Compound; Symmetry; Case; measured; Theory; Remark; Result
N₂SrTa; R3̄m; -; -; HISS; -; calculated bandgap energy 0.00 eV
H₂PdRb₂; I4/mmm; -; -; PBEsol; doubtful; "mean high-frequency relative permittivity 5.353; mean long-wavelength refractive index 2.314"
PdPtSi₂; Pmn2₁; on the lattice of CoPtSi2; -; r2SCAN; -; "λ 0.316; electron mean free path (EMFP) at 300 K 11.58 nm"
Ruddlesden-Popper MnO₄Sr₂; -; +1.2% biaxial strain in the (100) plane; unstrained MnO4Sr2 (K2NiF4 type, I4/mmm): ordered moment = 2.42 μB (for Mn, along c, neutron diffraction); r2SCAN; not the ground state; "largest local spin magnetic moment μ_spin 2.569 μ_B; strain energy per atom 3.314 meV per atom; avg. in-plane stress (+ = tension) 3.358 GPa"
BaAgAuF6; C2; -; -; r2SCAN+D3(BJ)-ATM; -; direction-averaged hole mass m_h (harmonic mean) 1.739 m₀
CdZn4S5; R3m; -; -; PET-OMAD-S (machine-learned potential); -; lowest optical phonon frequency at Γ (imaginary shown as negative) 38.34 cm-1
Ag₃PSe₄; Pmn2₁; -; -; GW (G0W0@r2SCAN); -; calculated smallest direct gap 1.509 eV
Al3InPAsSb2; Cm; -; -; r2SCAN; -; "direction-averaged hole mass m_h (harmonic mean) 0.202 m₀; highest Γ-point phonon frequency of the simulation cell 357.9 cm-1; ΔE_mix vs. Cm In₄PAsSb₂ and Cm Al₄PAsSb₂ 30.15 meV per atom"
dimagnesium silicide; Fm3̄m; -1% uniaxial strain along [111]; unstrained Mg2Si (Fm-3m): volume = 21.34 Å³/atom (diffraction); vdW-DF-C09; -; mean atomic volume 21.4 A^3/atom
ZrGeO4; Cmmm; +1.5% biaxial strain in the (001) plane, other dimensions held; -; rigid-ion Morse (force field); -; "strain energy per atom 9.513 meV per atom; avg. in-plane stress (+ = tension) 8.854 GPa"
HfHg₃Ti₂; P4/mmm; -; -; vdW-DF3-opt2; -; electronic density of states near the Fermi level (within about 0.2 eV) 0.796 states/eV per atom
Hf₂Sn; Cmmm; +2% biaxial strain in the (100) plane; -; HSEsol; -; calculated bandgap energy 0.00 eV